formula & symmetry & system & theory & remark & result & experimental value \\
\hline
(10$\bar{1}$0)-oriented NV$_2$Zn surface & #194 & 7.4 Å thick film & r²SCAN & - & γ$_{surf}$ 2.61 J/m2 & - \\
(0 0 1)-oriented PtTa$_8$ surface & #69 & 6.8 Å thick film & HSE03 & doubtful: it includes the strain energy of another functional's geometry & γ$_{surf}$ 3.09 J/m2 & - \\
(1 0 0)-oriented In$_3$Ru surface & #136 & 17.5 Å thick film & HSE12s & doubtful & work function Φ 3.87 eV & - \\
ordered In$_{0.75}$Al$_{0.25}$P & #166 & - & PET-OMAD-S (machine-learned potential) & - & formation energy from the elements -0.09 eV per atom & - \\
(0 0 1)-oriented GaPd$_5$Pt$_6$ surface & #71 & 11.7 Å thick film & r²SCAN & - & work function Φ 5.30 eV & - \\
Ge$_4$InLa$_2$Pt$_3$ & #115 & neutral antisite germanium on the platinum sublattice (GePt) (5-fold site), cell size N$_{atoms}$ = 30 & optB88-vdW & - & density of electronic states g(E) within roughly 0.4 eV on either side of the Fermi level 0.294 states/eV per atom & - \\
BeSe & - & two-dimensional structure & PBEsol & - & E$_{vac}$ − E$_{CBM}$ 2.73 eV & - \\
HfN$_3$Zr$_5$ & #65 & neutral vacancy on the zirconium sublattice (VZr) (site 4 of 4), cell size N$_{atoms}$ = 36 & r²SCAN & - & density of electronic states g(E) within roughly 0.4 eV on either side of the Fermi level 0.537 states/eV per atom & - \\
(1 1 0)-oriented BBaBiO$_4$ surface & #12 & 9.5 Å thick film & HSE06 & - & calculated energy gap 3.82 eV & - \\
Au3Sn2Bi2 & C2/m & (110) surface, 12.1 Å film & HSE06 & - & calculated energy gap 0.00 eV & - \\
(0 0 1)-oriented CaLaSe$_2$ surface & #141 & 8.9 Å thick film & r²SCAN & - & γ$_{surf}$ 0.50 J/m2 & - \\
Cd$_3$MgO$_6$Zn$_2$ & #146 & - & r²SCAN & - & lattice parameter along the a axis 5.858 Å; length of lattice vector c 16.88 Å & - \\
Nb$_6$TaTi & #38 & neutral hydrogen interstitial (H$_{i}$), cell size N$_{atoms}$ = 32 & r²SCAN & - & density of electronic states g(E) within roughly 0.4 eV on either side of the Fermi level 1.302 states/eV per atom & - \\
CdPb$_2$SnTe$_4$ & #160 & neutral antisite lead on the tellurium sublattice (PbTe) (next to 3 Pb and 3 Sn), pure-element reservoirs, 32-atom supercell & r2SCAN+rVV10 & - & energy of formation 1.78 eV & - \\
(1 1 0)-oriented FeGa$_2$Y$_8$ surface & #12 & 9.5 Å thick film & HSEsol & - & calculated energy gap 0.00 eV & - \\
ordered In$_{0.5}$Al$_{0.5}$S & #140 & neutral native aluminum interstitial (Al$_{i}$), cell size N$_{atoms}$ = 32 & r²SCAN & - & max. displacement of host atoms 0.821 Å & - \\
CsCl-type RuSi & Pm-3m & Rh substituting for Si, 1 in 16 & r2SCAN+D3(BJ)-ATM & - & density of electronic states g(E) within roughly 0.4 eV on either side of the Fermi level 0.223 states/eV per atom & - \\
Ca$_4$N$_4$Ti & #2 & scandium on the titanium site (ScTi), on 1 of 4 sublattice sites & r2SCAN+rVV10 & - & calculated widest band gap in the vicinity of the Fermi level 1.751 eV; calculated energy separation between the highest filled and lowest empty states 0.000 eV & - \\
Cl$_3$V & #12 & two-dimensional structure, 2 ML & r2SCAN+D3(BJ) & doubtful: this method may have relaxed the cell to another structure than the given one & E$_{vac}$ − E$_{VBM}$ 6.61 eV & - \\
Al$_3$NP$_2$ & #44 & - & LDA & - & calculated widest band gap in the vicinity of the Fermi level 0.307 eV; calculated energy separation between the highest filled and lowest empty states 0.307 eV & - \\
AsB$_2$InP$_2$ & #156 & - & PET-OMAD-S (machine-learned potential) & - & incompressibility 99 GPa & - \\
Ga$_3$InSSe$_3$ & - & neutral vacancy on the selenium sublattice (VSe) (next to 1 Ga and 2 In) in a sheet, cell size N$_{atoms}$ = 32 & HSE06 & doubtful & E$_{vac}$ − E$_{VBM}$ 5.95 eV & - \\
AsP$_3$ & #146 & neutral vacancy on the phosphorus sublattice (VP), cell size N$_{atoms}$ = 36 & LDA & - & calculated energy separation between the highest filled and lowest empty states 0.071 eV & - \\
Sr3Zn3Cd2InGa6 & C2 & - & r²SCAN & - & mean atomic volume 21.9 Å³ per atom & - \\
GdOCl & P4/nmm & - & r²SCAN & - & maximum atom-resolved spin moment 6.921 Bohr magnetons & - \\
LaNiAu2 & Cmcm & (001) surface, 11.2 Å film & HSE06 & - & work function Φ 4.28 eV & - \\
Li$_2$RaS$_4$Si & #121 & - & PBEsol & - & formation energy from the elements -1.39 eV per atom & - \\
ordered InP$_{0.4}$Sb$_{0.6}$ & #8 & neutral antisite antimony on the indium sublattice (SbIn) (site 3 of 5), cell size N$_{atoms}$ = 40 & r²SCAN & doubtful & total spin moment m$_s$ of the cell 0.222 Bohr magnetons; maximum atom-resolved spin moment 0.059 Bohr magnetons & - \\
alpha-CTa$_2$ & - & - & HSE06 & - & mean atomic volume 13.7 Å³ per atom & volume 13.77 Å³/atom (293 K, diffraction) \\
Co$_4$NbZr & #216 & - & PBEsol & - & density of electronic states g(E) within roughly 0.4 eV on either side of the Fermi level 1.366 states/eV per atom; near-E$_F$ spin polarization -3.08 % & - \\
ordered CuIn$_{1.5}$Ga$_{0.5}$ & #115 & neutral antisite indium on the gallium sublattice (InGa), pure-element reservoirs, 24-atom supercell & r²SCAN & - & energy of formation -0.08 eV & - \\
(0 0 1)-oriented Na$_2$O$_3$Ti surface & #15 & 10.0 Å thick film & LDA & - & calculated energy gap 3.33 eV & - \\